monoclinic Al1 In1 N5 Sc3 (Cm) by DFT-PBEsol -> hole eff. mass (directional harmonic avg.) 0.574 m_e, G_Hill 139.2 GPa, Hill Young's modulus EH 341.6 GPa, Poisson's ratio νH in the Hill approximation 0.227, longitudinal sound velocity vl (polycrystalline) 8.637 km s⁻¹
rhombohedral In1 N4 Sc3 (R-3m), -3% uniaxial strain along [0001] by DFT-PBEsol -> cell volume per atom 11.3 Å3/atom
tetragonal Hg1 Nd2 O6 Sn1 (P4/mmm) by DFT-PBEsol -> total magnetic moment per atom 0.67 μB/atom
monoclinic Fe1 O8 P2 Sr2 (C2/m) by PBE+U -> total magnetic moment per atom 0.00 μB/atom
In3Al2GaN3As3 (Cm) by DFT-PBEsol -> formation energy per atom -0.22 eV/atom
cubic Si1 V1 (F-43m) by DFT-PBEsol -> total magnetic moment per atom 0.28 μB/atom
α-TiNBr (Pmmn), +1.5% biaxial strain in the (001) plane by PBE+D3(BJ) -> strain energy 5.549 meV atom⁻¹, mean in-plane stress (negative in compression) 3.290 GPa
orthorhombic C1 N2 Nb2 W1 (Ima2) by vdW-DF-cx (remark: doubtful: it includes the strain energy of another functional's geometry) -> formation energy per atom -1.08 eV/atom
CsCl-type PdAl, -1% biaxial strain in the (110) plane by MEAM (force field) -> strain energy 1.953 meV atom⁻¹, mean in-plane stress (negative in compression) -2.421 GPa
FePtNi2 (Pmmm), -2.4% biaxial strain in the (001) plane by PET-OMat-S (machine-learned potential) -> strain energy 13.61 meV atom⁻¹, mean in-plane stress (negative in compression) -5.173 GPa
monoclinic Hf1 O8 Si1 Zr2 (Cm) by SCAN -> computed min. direct gap 4.057 eV
Sc2 Te3, sheet by DFT-PBE -> average in-plane Young's modulus Y2D 62.27 N/m
Ru4Ge3Si (R3), +2% biaxial strain in the (0001) plane, other dimensions held by HSE06@PBE (remark: doubtful: the step to a band edge, which was taken from another method's bands, may not hold here) -> computed min. direct gap 0.295 eV
cubic Br1 Cl1 Cs2 (Fm-3m) by GW (G0W0 from PBE) -> computed min. direct gap 7.277 eV
trigonal C1 Nb1 Ta1 (P3m1), +4.5% biaxial strain in the (10-10) plane by PET-OMat-S (machine-learned potential) -> cell volume per atom 15.0 Å3/atom
orthorhombic Ba1 H2 Te2 Ti1 (Pmm2), +1.5% biaxial strain in the (100) plane by SevenNet-0 (machine-learned potential) -> cell volume per atom 20.9 Å3/atom
tetragonal Mn1 O6 Sr2 V1 (P4/mmm) by PET-OMat-S (machine-learned potential) -> cell volume per atom 12.0 Å3/atom
In1 P1, -2% uniaxial strain along [110] by PET-OMat-S (machine-learned potential) -> cell volume per atom 26.2 Å3/atom; vs measured: unstrained In1 P1 (F-43m): volume 25.03 Å³/atom (diffraction)
monoclinic Ge1 Pt4 Si1 (C2/m), at 6 GPa by DFT-PBEsol -> density of states within about 0.2 eV of the Fermi energy 0.247 states/eV per atom
trigonal Bi1 Cl1 Cu1 Sb1 (P3m1) by HSEsol -> computed min. direct gap 1.353 eV
hexagonal Cs3 Cu1 O1 (P63/mmc), -0.5% uniaxial strain along [1-100] by PBE+D3(BJ) -> computed min. direct gap 1.405 eV
B-Ta2O5 by DFT-PBEsol -> hole eff. mass (directional harmonic avg.) 3.866 m_e
alpha-Sn (Fd-3m) by DFT-PBE -> density of states within about 0.2 eV of the Fermi energy 0.086 states/eV per atom, G_Hill 20.27 GPa, Hill Young's modulus EH 51.14 GPa, stiffness matrix element C11 54.84 GPa, stiffness matrix element C12 26.18 GPa, stiffness matrix element C44 25.57 GPa; vs measured: C11 70 GPa (inelastic neutron scattering data), C12 29 GPa (diamond), C44 36.2 GPa (gray tin, 300 K); Sn (I41/amd): shear modulus 21 GPa (polycrystal, rolled); Sn (body-centred tetragonal, I41/amd): Young's modulus 55 GPa
trigonal S2 Ti1 (P-3m1), +1.5% biaxial strain in the (0001) plane by DFT-PBEsol (remark: doubtful) -> density of states within about 0.2 eV of the Fermi energy 0.172 states/eV per atom
tetragonal Ge1 N8 Si3 Zn4 (P-4), +1.6% biaxial strain in the (110) plane by DFT-r2SCAN -> conduction-band effective mass 0.28 m_e
orthorhombic Co1 Fe2 Pt1 (Amm2) by DFT-PBE -> maximum first-shell bond length around cobalt 2.676 angstrom
orthorhombic Cl1 F1 O1 Pb2 (Cmme), +2.4% biaxial strain in the (001) plane by r²SCAN0 -> computed min. direct gap 4.851 eV
HgAs2O6 (P-31m) by DFT-PBE -> cell volume per atom 12.2 Å3/atom; vs measured: volume 11.28 Å³/atom (293 K, diffraction)
Al3GaSb2As2 (Fmm2) by DFT-PBE -> unit-cell parameter a 8.454 angstrom, lattice parameter b 8.464 angstrom, c 11.98 angstrom, D_calc 4.215 g/cc, average nearest-neighbor distance 2.558 angstrom, minimum distance from As to its nearest neighbors 2.524 angstrom
monoclinic O8 Ta1 Ti1 V2 (Cm), -1% biaxial strain in the (001) plane by r²SCAN+D3(BJ) -> total magnetic moment per atom 0.25 μB/atom
CsZnBr3 (P63/mmc) by DFT-PBE -> computed min. direct gap 3.330 eV
Rb2PtH4 (I4/mmm) by DFT-PBE -> computed E_gap 2.50 eV